Hf13Pd5Ag2 [P4/mmm]; r²SCAN; cell volume per atom 19.5 Å^3/atom
Ca2CuSnGeAs [P6_3mc]; r²SCAN; cell volume per atom 23.2 Å^3/atom
NaBaOsReO6 [F-43m]; HSE06; cell volume per atom 12.2 Å^3/atom
KTaO3 [Pm-3m]; r²SCAN; cell volume per atom 12.7 Å^3/atom [lab value: volume 12.69 Å³/atom (298 K, diffraction)]
Cr2WO5 [C2/c]; r2SCAN+U; cell volume per atom 10.7 Å^3/atom
Na3LiFe4O12 [R3]; r²SCAN; cell volume per atom 10.6 Å^3/atom
SrSnTc2O6 [R3]; HSE06; cell volume per atom 12.4 Å^3/atom
GaTc3O12 [R3], treated as non-magnetic; r²SCAN; cell volume per atom 12.2 Å^3/atom
Sr2MgAlN3 [P2_12_12_1]; r²SCAN; cell volume per atom 14.8 Å^3/atom
Li4Ba2Fe2Al2As5P [Pmm2]; r²SCAN; cell volume per atom 20.2 Å^3/atom
BaGeAs2 [I-42d]; r²SCAN; cell volume per atom 28.5 Å^3/atom
Cu5In3 [Pmm2]; r²SCAN; cell volume per atom 15.6 Å^3/atom
SrNbVO6 [P2_1/c]; r²SCAN; cell volume per atom 13.9 Å^3/atom
ZrRuP2 [C2/m]; r2SCAN+rVV10; cell volume per atom 16.4 Å^3/atom
NaBi2SbO6 [Pbcn]; r2SCAN+rVV10; cell volume per atom 15.0 Å^3/atom
PtCu2P2 [P-1]; r2SCAN+rVV10; cell volume per atom 14.0 Å^3/atom
Co4Ni8Zn3Ga [Pm-3m]; r²SCAN; cell volume per atom 11.4 Å^3/atom
Sr2LaGaS5 [Pnma]; r²SCAN; cell volume per atom 25.0 Å^3/atom
MgVN2 [P2_1/c]; r2SCAN+rVV10; cell volume per atom 12.3 Å^3/atom
TlAsO3 [P2_1]; r²SCAN; cell volume per atom 18.6 Å^3/atom
MgSc2S4 [C2/m]; GGA-PBEsol; cell volume per atom 18.5 Å^3/atom [lab value: MgSc2S4 (Fd-3m): volume 21.43 Å³/atom (diffraction)]
ScMoSbO6 [P-1]; r2SCAN+rVV10; cell volume per atom 12.7 Å^3/atom
SrScO2 [C2/c]; r²SCAN; cell volume per atom 18.6 Å^3/atom
Li2MnNb2O5 [R3m]; r2SCAN+U; cell volume per atom 10.1 Å^3/atom
Sr2LaScO5 [C2]; r²SCAN; cell volume per atom 15.5 Å^3/atom
ZrGe5 [Cmcm], treated as non-magnetic; r²SCAN; cell volume per atom 20.7 Å^3/atom
Au2Si3Bi [Cmcm], treated as non-magnetic; r²SCAN; cell volume per atom 22.2 Å^3/atom
Li4OCl2 [I4/mmm]; r²SCAN; cell volume per atom 13.2 Å^3/atom
Tm3ScS6 [C2/m]; r²SCAN; cell volume per atom 23.8 Å^3/atom
ZnZrN [P4/nmm]; r²SCAN; cell volume per atom 12.8 Å^3/atom
TiAuGa [F-43m]; r²SCAN; cell volume per atom 18.4 Å^3/atom
K3LiGe4 [Pnma]; r²SCAN; cell volume per atom 29.2 Å^3/atom